Computed values

## orthorhombic MgVO3 [Cmcm, no. 63], molybdenum substituting for vanadium, substituted fraction x = 1/6
DFT-r2SCAN results
calculated maximum gap around the Fermi energy: 2.143 eV
calculated gap between the highest occupied and lowest unoccupied levels: 0.840 eV

## rhombohedral Sn2BiSb3Te8 [R3m, no. 160]
LAK results
calculated maximum gap around the Fermi energy: 0.387 eV
calculated gap between the highest occupied and lowest unoccupied levels: 0.387 eV

## rhombohedral KNa2Cu3P2 [R-3m, no. 166], palladium substituting for copper, substituted fraction x = 1/12
DFT-PBEsol results
calculated maximum gap around the Fermi energy: 0.278 eV
calculated gap between the highest occupied and lowest unoccupied levels: 0.000 eV

## tetragonal SnS2 [I41/amd, no. 141], iridium substituting for tin, substituted fraction x = 1/8
DFT-HSE06 results
remark: doubtful: a hybrid seldom loses a moment, so this one has probably kept a false state from its start
calculated maximum gap around the Fermi energy: 1.776 eV
calculated gap between the highest occupied and lowest unoccupied levels: 0.000 eV
total magnetization of the cell: 0.000 Bohr magnetons
largest on-site spin moment: 0.000 Bohr magnetons
observed: undoped SnS2 (CdI2 type, berndtite, P-3m1): band gap = 2.2 eV

## cubic CsK2Sb [Fm-3m, no. 225]
LAK results
calculated maximum gap around the Fermi energy: 1.649 eV
calculated gap between the highest occupied and lowest unoccupied levels: 1.649 eV
observed: band gap = 1.0 eV (cubic, p-type photocathode)

## rhombohedral MgSc2SnO6 [R3, no. 146], zinc substituting for magnesium, substituted fraction x = 1/4
r²SCAN+D3(BJ) results
calculated maximum gap around the Fermi energy: 4.286 eV
calculated gap between the highest occupied and lowest unoccupied levels: 4.286 eV

## BaMg2MnSe4 [P21/m], neutral Se vacancy (next to 4 Mg), 32-atom cell
N12 results
calculated maximum gap around the Fermi energy: 0.444 eV
calculated gap between the highest occupied and lowest unoccupied levels: 0.000 eV

## antifluorite Na2Se
RS-DDH results
calculated maximum gap around the Fermi energy: 3.680 eV
calculated gap between the highest occupied and lowest unoccupied levels: 3.680 eV

## CaGe2O5 [P-1], C substituting for O (site 4 of 5), 5% C
r²SCAN0 results
calculated maximum gap around the Fermi energy: 4.846 eV
calculated gap between the highest occupied and lowest unoccupied levels: 4.846 eV
total magnetization of the cell: 2 Bohr magnetons
largest on-site spin moment: 1.091 Bohr magnetons

## K2CdSn [Cmcm]
HISS results
calculated maximum gap around the Fermi energy: 0.340 eV
calculated gap between the highest occupied and lowest unoccupied levels: 0.340 eV

## ilmenite-type MgGeO3 [R-3], Zr substituting for Mg, 1 in 8
r²SCANh results
remark: doubtful
calculated maximum gap around the Fermi energy: 2.637 eV
observed: undoped MgGeO3 (Pbca): optical gap = 5.68 eV (polycrystal, 295 K, diffuse reflectance)

## monoclinic Hg2AsCl2 [C2/m, no. 12], neutral arsenic monovacancy (site 2 of 2), cell size N_atoms = 40
HSEsol results
remark: doubtful
calculated maximum gap around the Fermi energy: 1.319 eV
total magnetization of the cell: 1 Bohr magnetons

## trigonal Ba3HfSn2O9 [P-3m1, no. 164], sodium substituting for barium (site 2 of 2), substituted fraction x = 1/9
DFT-HSE06 results
calculated maximum gap around the Fermi energy: 4.198 eV
calculated gap between the highest occupied and lowest unoccupied levels: 0.000 eV
largest on-site spin moment: 0.047 Bohr magnetons

## tetragonal Ba8Sb4OH2 [I4/mmm, no. 139]
TPSSh results
calculated maximum gap around the Fermi energy: 1.145 eV
calculated gap between the highest occupied and lowest unoccupied levels: 1.145 eV

## tetragonal Cs2Ca2PAs [P4mm, no. 99]
DD-r²SCANH results
calculated maximum gap around the Fermi energy: 2.883 eV
calculated gap between the highest occupied and lowest unoccupied levels: 2.883 eV

## tetragonal CaB2C2 [I4/mcm, no. 140], sodium substituting for calcium, substituted fraction x = 1/8
DFT-r2SCAN results
calculated maximum gap around the Fermi energy: 0.806 eV
calculated gap between the highest occupied and lowest unoccupied levels: 0.000 eV

## delafossite CuAlO2 [R-3m, no. 166], selenium substituting for aluminum, substituted fraction x = 1/7
DFT-HSE06 results
calculated maximum gap around the Fermi energy: 1.941 eV
calculated gap between the highest occupied and lowest unoccupied levels: 1.941 eV
total magnetization of the cell: 1 Bohr magnetons
largest on-site spin moment: 0.428 Bohr magnetons

## β-PtO2 [Pnnm]
evGW0@r²SCAN results
remark: doubtful: the step to a band edge, which was taken from another method's bands, may not hold here
calculated maximum gap around the Fermi energy: 1.521 eV
calculated gap between the highest occupied and lowest unoccupied levels: 1.521 eV
observed: PtO2 (P-3m1): band gap = 1.8 eV (nanostructure, quoted from Jin et al.)

## monoclinic SrSe2 [C2/c, no. 15], neutral strontium monovacancy, cell size N_atoms = 24
DFT (LDA) results
calculated maximum gap around the Fermi energy: 0.576 eV
calculated gap between the highest occupied and lowest unoccupied levels: 0.000 eV

## ScGa3Al2N6 [P-4m2]
MS0 results
calculated maximum gap around the Fermi energy: 2.705 eV
calculated gap between the highest occupied and lowest unoccupied levels: 2.705 eV

## tetragonal Ag2ZnCl4 [I-4, no. 82]
DFT-HSE06 results
calculated maximum gap around the Fermi energy: 3.749 eV
calculated gap between the highest occupied and lowest unoccupied levels: 3.749 eV

## tetragonal AgGaS2, cadmium substituting for gallium, substituted fraction x = 1/8
DFT-PBEsol results
remark: doubtful: the moment doesn't fit the electron count, so bands are partly filled on this k-mesh
calculated maximum gap around the Fermi energy: 0.873 eV
calculated gap between the highest occupied and lowest unoccupied levels: 0.000 eV
observed: undoped AgGaS2 (I-42d): band gap = 2.64 eV (optical absorption edge)

## tetragonal ordered Ga0.75Al0.25Sb [P-4m2, no. 115]
HISS results
calculated maximum gap around the Fermi energy: 1.241 eV
calculated gap between the highest occupied and lowest unoccupied levels: 1.241 eV

## monoclinic Cd8S2Se5Te [Cm, no. 8]
HISS results
calculated maximum gap around the Fermi energy: 1.507 eV
calculated gap between the highest occupied and lowest unoccupied levels: 1.507 eV